DFT results

Compound, Space group, System, Functional, Remark, Result, experiment
Pd4 Ru1 Ta1, No. 216, -, SevenNet-0 (machine-learned potential), -, energy of formation 0.07 eV per atom, -
Ni1 Pd5 Si6, No. 12, -, r2SCAN meta-GGA, -, density of states within about 0.4 eV of the Fermi level 0.332 states/eV per atom, -
Nb1 Re4 Ta2, No. 12, -, optB86b-vdW, -, energy of formation -0.16 eV per atom, -
B2 VRu, -, +1.2% axial strain in the [111] direction, DFT-LDA, -, volume 13.0 Å³ per atom, unstrained VRu (Pm-3m): volume 13.50 Å³/atom (diffraction)
Mo1 S3 Se1 W1, -, "2D form, ε_yy = +2%, other strain components zero, y in-plane and ⊥ shortest lattice vector", DFT (PBEsol), without LO-TO splitting, top optical phonon 439 cm⁻¹, -
ordered Si₀.₅Ge₀.₅, No. 187, +0.75% equibiaxial strain in (10-10), DFT (PBEsol), doubtful: the gap is so narrow that the bands may be inverted, hole mass (harmonic mean over directions) 0.167 m_e, -
In1 Mg2 Pt2 Zn1, No. 115, at 2 GPa, r2SCAN meta-GGA, -, change in volume -2.059 %, -
Al4CN2Se, I-42m, -, DFT (PBEsol), -, bulk modulus 143 GPa, -
AgSc4AlSe8, P-42m, -, r2SCAN meta-GGA, -, volume 29.0 Å³ per atom, -
Bi1 Cs3 Cu1 Rb2 Sb1, No. 160, -, BEEF-vdW, -, volume 47.0 Å³ per atom, -
Au2 Pd3 Ti1, No. 65, -, PET-OMat-S (machine-learned potential), -, bulk modulus 158 GPa, -
Ge1 Hf1 O3, No. 160, -, vdW-DF-cx, -, energy of formation -2.65 eV per atom, -
Co1 Ni4 Pt3, No. 44, -, HISS, -, density of states within about 0.2 eV of the Fermi level 0.239 states/eV per atom; spin polarisation near the Fermi level -28.91 %; largest spin moment on one atom 2.379 μB, -
As4 Ga7 N3, No. 160, -, DFT (PBEsol), -, volume 17.5 Å³ per atom, -
barium metaniobate, No. 51, -0.8% equibiaxial strain in (010), r2SCAN meta-GGA, -, lattice constant a 10.42 Å; lattice constant b 3.930 Å; lattice constant c 6.110 Å; density 5.561 g/cm³; mean distance to the nearest neighbour 2.046 Å; shortest distance from Ba to its first shell of neighbours 2.780 Å, unstrained BaNb2O6 (orthorhombic): density 5.44 g/cm³ (298 K)
D023 Pd₃In, -, +0.5% equibiaxial strain in (001), PET-OMat-S (machine-learned potential), -, "energy relative to the unstrained cell 0.249 meV/atom; mean in-plane stress, positive in tension 0.535 GPa", -